{"formula": "rock-salt mercuric telluride", "case": "NaCl-type starting structure", "experimental value": "HgTe (F-43m): shear modulus = 14.7 GPa, Young's modulus = 39.4 GPa (290 K, Hill average from single-crystal stiffnesses), Poisson's ratio = 0.344 (isotropic average of measured elastic constants)", "xc": "GGA-PBE", "DOS near EF (about ±0.2 eV) [states/eV per atom]": 0.620, "average electron speed at the Fermi level [10⁵ m/s]": 7.466, "structural energy difference relative to the P3221 form [meV atom⁻¹]": 91.40, "VRH shear modulus G [GPa]": 17.42, "VRH-averaged elastic modulus E [GPa]": 46.46, "Poisson's ratio from the Hill-averaged bulk and shear moduli": 0.334}
{"formula": "Pb3Ga5", "sg": "C222", "xc": "r²SCAN", "DOS near EF (about ±0.2 eV) [states/eV per atom]": 0.426}
{"formula": "tetragonal SrCaVO4", "sg": "I4mm", "case": "uniaxial [001] strain of -2.4%", "xc": "GGA-PBEsol", "DOS near EF (about ±0.2 eV) [states/eV per atom]": 0.362, "electron spin polarization in an energy window around EF [%]": 81.00, "maximum atom-resolved spin moment [μ_B]": 0.502, "E_strained − E_unstrained [meV atom⁻¹]": 4.854, "uniaxial stress σ (positive in tension) [GPa]": -4.776}
{"formula": "rhombohedral ordered Si2.5Ge0.5C2", "sg": "R3m", "xc": "LAK", "remark": "doubtful", "DOS near EF (about ±0.2 eV) [states/eV per atom]": 0.069}
{"formula": "tetragonal BaCo2Bi2O", "sg": "P4/mmm", "case": "biaxially strained by -2.25% in the (001) plane", "xc": "GGA-PBEsol", "DOS near EF (about ±0.2 eV) [states/eV per atom]": 1.064, "electron spin polarization in an energy window around EF [%]": -32.28, "maximum atom-resolved spin moment [μ_B]": 1.263}
{"formula": "RuCoNiSi6", "sg": "P3m1", "case": "+4.5% shear strain between [0001] and [1-100]", "xc": "revPBE", "DOS near EF (about ±0.2 eV) [states/eV per atom]": 0.366}
{"formula": "tetragonal MnFePd6", "sg": "P4/mmm", "xc": "GGA-PBEsol", "DOS near EF (about ±0.2 eV) [states/eV per atom]": 0.734, "electron spin polarization in an energy window around EF [%]": -13.93, "maximum atom-resolved spin moment [μ_B]": 3.925}
{"formula": "rhombohedral Cu2PI", "sg": "R-3m", "xc": "GGA-PBEsol", "DOS near EF (about ±0.2 eV) [states/eV per atom]": 0.532, "average electron speed at the Fermi level [10⁵ m/s]": 6.548}
{"formula": "monoclinic RuNi3Si4", "sg": "Pm", "case": "+1% biaxial (001) strain at constant perpendicular cell length", "xc": "DFT-LDA", "DOS near EF (about ±0.2 eV) [states/eV per atom]": 0.240}
{"formula": "orthorhombic W4Ag", "sg": "Fmmm", "case": "biaxially strained by +2.4% in the (001) plane", "xc": "GGA-PBEsol", "DOS near EF (about ±0.2 eV) [states/eV per atom]": 0.583}
{"formula": "Ni3Cu3Sn2", "sg": "Pm", "case": "-3% uniaxial strain along [100], other dimensions held", "xc": "GGA-PBE", "DOS near EF (about ±0.2 eV) [states/eV per atom]": 0.472, "E_strained − E_unstrained [meV atom⁻¹]": 7.803, "uniaxial stress σ (positive in tension) [GPa]": -6.288}
{"formula": "orthorhombic SnAl3", "sg": "Cmmm", "xc": "WC", "DOS near EF (about ±0.2 eV) [states/eV per atom]": 0.455, "VRH shear modulus G [GPa]": 9.11, "VRH-averaged elastic modulus E [GPa]": 25.97, "Poisson's ratio from the Hill-averaged bulk and shear moduli": 0.425, "longitudinal acoustic velocity (polycrystalline average) [km/s]": 4.049, "polycrystalline transverse sound velocity [km/s]": 1.460}
{"formula": "TaMoSe2Te2", "sg": "P-6m2", "case": "+1.2% biaxial strain in the (0001) plane", "xc": "rev-vdW-DF2", "DOS near EF (about ±0.2 eV) [states/eV per atom]": 0.711, "E_strained − E_unstrained [meV atom⁻¹]": 1.371, "average of the two in-plane principal stresses (tension taken as positive) [GPa]": 1.343}
{"formula": "tetragonal TiTaC2", "sg": "P4/mmm", "xc": "GGA-PBEsol", "DOS near EF (about ±0.2 eV) [states/eV per atom]": 0.296, "average electron speed at the Fermi level [10⁵ m/s]": 6.951}
{"formula": "rhombohedral HfZr4CN4", "sg": "R-3m", "xc": "r2SCAN+rVV10", "DOS near EF (about ±0.2 eV) [states/eV per atom]": 0.288}
{"formula": "cubic PtMg2", "sg": "Fm-3m", "xc": "GGA-PBEsol", "DOS near EF (about ±0.2 eV) [states/eV per atom]": 0.288, "average electron speed at the Fermi level [10⁵ m/s]": 9.793, "VRH shear modulus G [GPa]": 26.59, "VRH-averaged elastic modulus E [GPa]": 71.25, "elastic modulus C11 [GPa]": 117.1, "elastic modulus C12 [GPa]": 52.63}
{"formula": "L12-ordered Fe3Pt", "case": "biaxially strained by -1.2% in the (001) plane", "experimental value": "unstrained Fe3Pt (ordered fcc, Pm-3m): ordered moment = 2.7 μB (for Fe)", "xc": "GGA-PBE", "DOS near EF (about ±0.2 eV) [states/eV per atom]": 1.122, "average electron speed at the Fermi level [10⁵ m/s]": 3.162, "electron spin polarization in an energy window around EF [%]": -44.26, "maximum atom-resolved spin moment [μ_B]": 2.669}
{"formula": "Os", "sg": "P63/mmc", "case": "+2% biaxial strain in the (11-20) plane", "xc": "GGA-PBE", "DOS near EF (about ±0.2 eV) [states/eV per atom]": 0.647, "average electron speed at the Fermi level [10⁵ m/s]": 7.447, "E_strained − E_unstrained [meV atom⁻¹]": 29.59, "average of the two in-plane principal stresses (tension taken as positive) [GPa]": 16.04}
{"formula": "Co3PtSi4", "sg": "R3", "xc": "GGA-PBE", "DOS near EF (about ±0.2 eV) [states/eV per atom]": 0.428}
{"formula": "monoclinic Co2Al5", "sg": "C2/m", "case": "biaxially strained by +2.4% in the (100) plane", "xc": "DFT-LDA", "DOS near EF (about ±0.2 eV) [states/eV per atom]": 0.442, "E_strained − E_unstrained [meV atom⁻¹]": 11.95, "average of the two in-plane principal stresses (tension taken as positive) [GPa]": 5.740}
{"formula": "SrZn2", "sg": "Fd-3m", "xc": "GGA-PBE", "DOS near EF (about ±0.2 eV) [states/eV per atom]": 0.722}
{"formula": "tetragonal TiNbRu4Al2", "sg": "P4/mmm", "case": "biaxially strained by +1% in the (001) plane", "xc": "LAK", "DOS near EF (about ±0.2 eV) [states/eV per atom]": 0.610}
{"formula": "orthorhombic NbVN2", "sg": "Imm2", "xc": "revPBE", "DOS near EF (about ±0.2 eV) [states/eV per atom]": 0.149}
{"formula": "orthorhombic TiWCu2", "sg": "Pmm2", "xc": "DFT-LDA", "DOS near EF (about ±0.2 eV) [states/eV per atom]": 0.807, "average electron speed at the Fermi level [10⁵ m/s]": 3.782}
{"formula": "orthorhombic PtPdSi2", "sg": "Pmn21", "case": "biaxially strained by +1% in the (010) plane", "xc": "GGA-PBEsol", "DOS near EF (about ±0.2 eV) [states/eV per atom]": 0.260, "E_strained − E_unstrained [meV atom⁻¹]": 2.529, "average of the two in-plane principal stresses (tension taken as positive) [GPa]": 3.030}
{"formula": "cubic PtCuCo", "sg": "F-43m", "xc": "GGA-PBEsol", "DOS near EF (about ±0.2 eV) [states/eV per atom]": 1.156, "average electron speed at the Fermi level [10⁵ m/s]": 2.345, "electron spin polarization in an energy window around EF [%]": -73.20, "maximum atom-resolved spin moment [μ_B]": 1.960}
{"formula": "beta-lithium aluminide", "sg": "Fd-3m", "xc": "DFT-LDA", "DOS near EF (about ±0.2 eV) [states/eV per atom]": 0.182, "average electron speed at the Fermi level [10⁵ m/s]": 5.368}
{"formula": "rhombohedral ordered NiGe0.25Si0.75", "sg": "R3", "case": "+1% biaxial (0001) strain at constant perpendicular cell length", "xc": "DFT-LDA", "DOS near EF (about ±0.2 eV) [states/eV per atom]": 0.334, "E_strained − E_unstrained [meV atom⁻¹]": 3.060, "average of the two in-plane principal stresses (tension taken as positive) [GPa]": 4.214}
{"formula": "tantalum(IV) sulfide (TaS2)", "case": "sheet, +2% in-plane biaxial strain", "xc": "GGA-PBE", "DOS near EF (about ±0.2 eV) [states/eV per atom]": 0.571, "mean in-plane 2D stress (positive = tensile) [N/m]": 2.127}
{"formula": "tetragonal RbScRu2O6", "sg": "I-42m", "xc": "r²SCAN", "DOS near EF (about ±0.2 eV) [states/eV per atom]": 0.523}
{"formula": "tetragonal ordered NiGa0.5Al0.5", "sg": "P4/mmm", "xc": "DFT-LDA", "DOS near EF (about ±0.2 eV) [states/eV per atom]": 0.398, "average electron speed at the Fermi level [10⁵ m/s]": 7.186}
{"formula": "hexagonal Cr4GaSiC2", "sg": "P-6m2", "xc": "GGA-PBEsol", "DOS near EF (about ±0.2 eV) [states/eV per atom]": 0.871}